Simulation summary

We ran r²SCAN+rVV10 on Pb₂RuLa₅(201) surface in Pbam and found that its work function φ is 3.18 eV.
We ran the RPA on formation and cohesion (on r²SCAN's orbitals) on ReGe₂ in C2/m and found that its formation energy from exact exchange plus RPA correlation (EXX+RPA) is 0.00 eV/atom and its cohesive energy E_coh from ACFDT-RPA is 5.20 eV/atom. Experiment gives ReGe2 (phase not stated) a formation enthalpy of -8.37 kJ/mol (vapor-tension measurements).
When LiLa2SbO6 in P21/c is calculated with r²SCAN, the magnetization M is 0.00 μB/atom.
When Ti₂ZrN(101̄0) surface in P6₃/mmc is calculated with r²SCAN, the work function φ is 3.74 eV.
We ran r²SCAN on Hf2TcRh in Fm-3m and found that its surface energy of the most stable facet and termination is 2.06 J m⁻² and its work function Φ for the most stable facet and termination is 4.33 eV.
When Heusler GaVFe₂ is calculated with DFT-LDA, the computed band gap is 0.00 eV.
We ran the study of adsorption in HSE06+D4 (starting from r²SCAN's structures) on the (010) surface of ZnMoO4 in P2/c and found that its energy of adsorption of CO from the D4-corrected HSE06 hybrid functional is -0.35 eV, its energy of adsorption of H₂O from the D4-corrected HSE06 hybrid functional is -0.74 eV and its HSE06+D4 adsorption energy difference (CO minus H₂O) is 0.39 eV.
When the H interstitial (Hᵢ) in Al₂InP₃ in Cc is calculated with the study of a defect (r²SCAN, against HSE06's band edges), the ΔH_f of the defect at E_F = E_VBM + E_g/2 in its most favorable growth limit is 1.88 eV.
When RuLaSi₂ in P2₁/m is calculated with r²SCAN, the modulus of rigidity is 62 GPa and the modulus of elasticity in tension is 159 GPa.
We ran r²SCAN on MnVO4 in Imma and found that its mean atomic volume is 10.3 Å^3/atom.
When alluaudite NaMnFe₂P₃O₁₂(110) surface is calculated with r²SCAN+U, the H₂O adsorption energy at a metal or metalloid cation site is -1.06 eV, the CO adsorption energy at a metal or metalloid cation site is -0.45 eV and the ΔΔE_ads(CO − H₂O) at a metal/metalloid ion site is 0.60 eV.
When PbFeO₄B in Pnma is calculated with r²SCAN+rVV10, the E_form is -1.95 eV/atom.
When Sr5Cu2O8 in I4/mmm is calculated with r²SCAN+rVV10, the magnetization M is 0.00 μB/atom.
When Cu2S in P43212 is calculated with HSE, the magnetization M is 0.00 μB/atom.
We ran r²SCAN on Ni₂TmP₂ in I4/mmm and found that its modulus of rigidity is 92 GPa and its modulus of elasticity in tension is 232 GPa.
We ran r²SCAN on Ga₆Ba₂O₁₁(010) surface in Pnnm and found that its surface energy γ is 1.20 J m⁻².
When IrLa₃Cl₃ in I4₁32 is calculated with r²SCAN+rVV10, the mean atomic volume is 29.8 Å^3/atom.
When ordered Ga₀.₅Al₀.₅Bi in I4̄2d is calculated with RPBE (remark: relaxed again to a volume 9% larger than its try's), the RPBE-calculated hydrogen adsorption energy ΔE_H* is 0.49 eV.
When the Cu interstitial (Cuᵢ) in Ti₂MgCaO₆ in R3 is calculated with the study of a defect (r²SCAN, against HSE06's band edges), the ΔH_f of the defect at E_F = E_VBM + E_g/2 in its most favorable growth limit is 1.86 eV and the interstitial E_f at E_F = E_g/2 (elemental chemical potential) is 1.86 eV.
When Gd₃SbO₇ in Cmcm is calculated with r²SCAN, the mass per unit volume is 7.77 g/cm^3, the ΔE vs. competing phases is -62 meV per atom and the cohesion energy is 6.29 eV/atom.
When rock-salt TaC in Fm3̄m is calculated with DFT-LDA, the mean atomic volume is 10.8 Å^3/atom. When it is measured, the volume is 11.04 Å³/atom (diffraction).
When YCd3 in Cmcm is calculated with r²SCAN+rVV10, the magnetization M is 0.00 μB/atom.
When cubic MoAg₂O₄(110) surface is calculated with r²SCAN+U+rVV10, the surface energy γ is 0.65 J m⁻².
When NbTe5 in P21/m is calculated with r²SCAN+D4, the magnetization M is 0.04 μB/atom.
When GaCo₂Gd in Pmma is calculated with r²SCAN (remark: the magnetic order is undecided), the largest atom-resolved magnetic moment is 7.18 μB, the μ_0M is 0.76 T, the spin polarization ratio at the Fermi energy (absolute value) is 33 % and the energy change from FM to the most stable non-FM ordering is -28 meV per magnetic atom.
We ran r²SCAN on ordered Hf₀.₅Ti₀.₅Ru(102) surface in P4/mmm and found that its surface energy γ is 2.63 J m⁻².
We ran the study of adsorption in HSE06+D4 (starting from r²SCAN's structures) on NiHf₃Ge₃(001) surface in C2/m (slab: large) and found that its HSE06-D4 E_ad of S is -2.45 eV.
When Cu₃Pd₄Sb(100) surface in Pmma is calculated with RPBE, the RPBE molecular adsorption energy of O₂ is -0.30 eV.
We ran PBEsol+U+V (U and V by linear response) on spinel Mn₂CoO₄ (element: Mn) and found that its maximum local magnetic moment (PBEsol+U+V) is 3.38 μB.
When PtTiSi(101) surface in Pnma is calculated with r²SCAN, the work function φ is 4.14 eV.
We ran r²SCAN on GaBaN in C2/m and found that its mass per unit volume is 5.20 g/cm^3, its ΔE vs. competing phases is 53 meV per atom, its cohesion energy is 3.85 eV/atom and its density of states at the Fermi level is 0.24 per eV per atom.
We ran r²SCAN on Al₂GaN₃ in Cmc2₁ and found that its high-frequency dielectric constant ε_∞ (r2SCAN) is 4.56.